| crystal | symmetry | system | theory | remark | result | experiment |
|---|---|---|---|---|---|---|
| hcp Cd | P63/mmc | -1.5% biaxial strain in the (10-10) plane | PBEsol | - | λep 0.407; mean free path le of conduction electrons at 300 K 17.48 nm | unstrained Cd (hcp, P63/mmc): electron–phonon coupling constant = 0.38 |
| Pd | Fm-3m | -2% biaxial strain in the (001) plane | PBEsol | - | mean atomic volume 14.4 Å³/atom | unstrained Pd (Fm-3m): volume = 14.75 Å³/atom (diffraction) |
| ScAl2N3 | I-4m2, tetragonal | - | PBEsol | - | Voigt–Reuss–Hill shear modulus 69.11 GPa; VRH-averaged elastic modulus E 183.7 GPa; second-order elastic constant C11 329.7 GPa; second-order elastic constant C12 57.41 GPa; second-order elastic constant C13 149.2 GPa | - |
| MgZnAl4O8 | F-43m, cubic | - | PBEsol | - | mean clamped-ion dielectric constant 3.272; average lattice thermal conductivity at 300 K 26.43 W/mK; average lattice thermal conductivity of the isotopically pure crystal at 300 K 27.25 W/mK; directionally averaged long-wavelength refractive index 1.809; ne − no 0.000 | - |
| TiVMoC2 | R3m, rhombohedral | - | PBEsol | - | second-order elastic constant C33 455.9 GPa; second-order elastic constant C44 112.5 GPa; intraband plasma frequency ωp (isotropic average) 4.165 eV; Drude ħω_p (ab-plane component) 4.156 eV; unscreened plasma frequency along c 4.182 eV; directionally averaged resistivity–mean free path product 13.59 10⁻¹⁶ Ω m² | - |
| CrB-type NbB | Cmcm | -0.5% uniaxial strain along [010] | SevenNet-0 (machine-learned potential) | without LO-TO splitting | ω_max(Γ) 587 cm-1 | - |
| α-quartz SiO2 | - | +2% biaxial strain in the (0001) plane | PBE+D3(BJ) | doubtful | orientationally averaged effective hole mass (harmonic average) 3.455 m_0 | - |
| cubic BAs | F-43m, cubic | at 7.5 GPa | HSE06@PBE | - | calculated direct band gap 4.162 eV | BAs (zinc blende, F-43m) at ambient pressure: smallest direct gap = 4.12 eV (300 K, spectroscopic ellipsometry) |
| LiH | Fm-3m, cubic | - | PBEsol | - | mean atomic volume 7.9 Å³/atom | volume = 8.16 Å³/atom (diffraction) |
| rutile IrO2 | - | +2.4% biaxial strain in the (001) plane, other dimensions held | PBEsol | - | ρλ figure of merit for c-axis transport 16.05 10⁻¹⁶ Ω m²; strain energy per atom 21.82 meV per atom; average in-plane stress (tensile positive) 13.04 GPa | - |
| hexagonal diamond Si | P63/mmc, hexagonal | +1.5% uniaxial strain along [11-20] | MS2 | - | mean atomic volume 20.3 Å³/atom | unstrained Si (Fd-3m): volume = 20.02 Å³/atom (298 K, diffraction) |
| La2Se2S | P-3m1, trigonal | - | PBEsol | doubtful: it relaxed to a cell whose proportions differ from the given one's by over 8% | lowest Γ-point phonon frequency excluding acoustic modes (imaginary reported as negative) 69.54 cm-1; mean clamped-ion dielectric constant 8.653; directionally averaged long-wavelength refractive index 2.942 | - |
| cubic ZnIn2S4 | Fd-3m | - | PBEsol | - | theoretical density 4.740 g/cm³; average nearest-neighbor distance 2.432 Å; length of lattice vector a 10.59 Å; avg. NN distance at the Zn site (4 neighbors) 2.363 Å | density = 4.74 g/cm³ (spinel, prepared at 40 kbar and 670 K, quenched), a = 10.622 Å |
| fluorite-type AuIn2 | - | - | PBE+D3(BJ) | - | mean atomic volume 23.8 Å³/atom | volume = 22.91 Å³/atom (diffraction) |
| HfSiC2 | P3m1, trigonal | +1.6% biaxial strain in the (0001) plane | optB88-vdW | - | orientationally averaged effective hole mass (harmonic average) 2.281 m_0; strain energy per atom 5.316 meV per atom; average in-plane stress (tensile positive) 3.743 GPa | - |
| wurtzite BeO | P63mc, hexagonal | - | PET-OMat-S (machine-learned potential) | - | mean atomic volume 7.1 Å³/atom | volume = 6.90 Å³/atom (diffraction) |